DFT results

We ran DFT (r2SCAN) on Mn2Mo3O8 (P63mc) and found that its lattice constant a is 5.790 Å and its lattice constant c is 10.236 Å. As measured, Mn2Mo3O8 (P63mc) has a = 5.797 Å (Zn2Mo3O8 type, hexagonal).
We ran an optimally tuned hybrid on KBOC (R3m) (at the r²SCAN equilibrium geometry) and found that its theoretical band gap is 9.50 eV.
We ran PBE+D3 on B2Co3Y (P6/mmm) and found that its longitudinal speed of sound is 7.30 km/s, its transverse speed of sound is 4.23 km/s and its Debye temperature is 635 K. Experiment gives it a Debye temperature of 573 K (calorimetric, specific heat).
We ran DFT (r2SCAN) on α-rhodium sesquioxide and found that its formation energy is -0.90 eV per atom. Experimentally, Rh2O3 (phase not stated) has a formation enthalpy of -383 kJ/mol (298 K).
We ran BLYP on Ga4Mn (Im-3m) and found that its longitudinal speed of sound is 4.84 km/s, its transverse speed of sound is 2.95 km/s and its Debye temperature is 366 K. In the lab, it shows a Debye temperature of 389 K (cubic PtHg4 type, calorimetric, relaxation calorimetry).
When BaCrO4 (Pnma) is calculated with vdW-DF2, the volume is 16.6 Å³ per atom. As measured, it has a volume of 15.38 Å³/atom (diffraction).
We ran hybrid DFT (HSE06) on geikielite (magnesium metatitanate) and found that its elastic constant C33 is 287 GPa, its elastic constant C44 is 83.7 GPa and its elastic constant C66 is 102 GPa.
We ran revPBE on manganese niobate (Pbcn) and found that its spin moment of Mn is 4.07 μB.
We ran r²SCANh on cubic perovskite strontium titanium oxide (remark: without LO-TO splitting) and found that its highest zone-center phonon is 542 cm⁻¹. As measured, it has a highest zone-centre phonon of 546 cm⁻¹ (cubic perovskite, earlier experimental reports).
When PRbSe6 (Pca21) is calculated with optB86b-vdW, the lattice constant a is 11.865 Å, the lattice constant b is 6.792 Å and the lattice constant c is 11.246 Å. Experiment gives PRbSe6 (Pca21) a = 11.776, b = 6.858, c = 11.46 Å (293 K, diffraction, on the paper's own axes).
When columbite-type nickel niobate is calculated with PBE+U, the formation energy is -2.65 eV per atom.
When EuZn2P2 (P-3m1) is calculated with vdW-DF3-opt2, the formation energy is -0.76 eV per atom.
When potassium ferrite (Pbca) is calculated with rVV10 (remark: in its own antiferromagnetic order), the magnetic moment is 0.00 μB per atom.
We ran r²SCAN+D3 on orthorhombic perovskite neodymium scandate and found that its electronic permittivity is 4.53.
When O6RbTe2Y (Pnma) is calculated with HSEsol, the theoretical least direct gap is 4.20 eV.
We ran HSEsol on β-lead difluoride and found that its theoretical band gap is 5.60 eV. Measurements on it find a band gap of 5.0 eV (cubic).
When α-iron tetraphosphide is calculated with HSEsol, the theoretical least direct gap is 2.12 eV. Experiment gives it a band gap of 0.32 eV (monoclinic, 300 K, thermal gap, twice the resistivity activation energy, resistivity vs temperature).
When EuO (Fm-3m) is calculated with r²SCAN+D4, the lattice constant a is 5.034 Å. In the lab, it shows a = 5.14 Å (NaCl type, 298 K).
We ran optB88-vdW on Ta4AlC3 (P63/mmc) and found that its volume is 12.9 Å³ per atom. Experimentally, it has a volume of 12.64 Å³/atom (293 K, diffraction).
We ran r²SCAN0 on rock-salt rubidium iodide (Fm-3m) and found that its TO phonon at Γ is 74.9 cm⁻¹. Experiment gives it a zone-centre TO phonon of 75 cm⁻¹ (infrared reflectivity oscillator fit).
We ran r²SCAN+D4 on Rh2Sm (Fd-3m) and found that its volume is 17.8 Å³ per atom. As measured, it has a volume of 17.86 Å³/atom (diffraction).
We ran revPBE+D3 on C15 Zn2Zr (Fd-3m) and found that its magnetic moment is 0.30 μB per atom. In experiments on it, the saturation moment per atom is 0.04 μB (0 K, sample A).
When potassium nonahydridorhenate(VII) (P-62m) (at the r²SCAN equilibrium geometry) is calculated with G₀W₀@HSE06, the theoretical least direct gap is 8.26 eV.
When hydrated lime (P-3m1) is calculated with r²SCAN+D4, the volume is 10.6 Å³ per atom. Measurements on it find a volume of 10.84 Å³/atom (83 K, diffraction).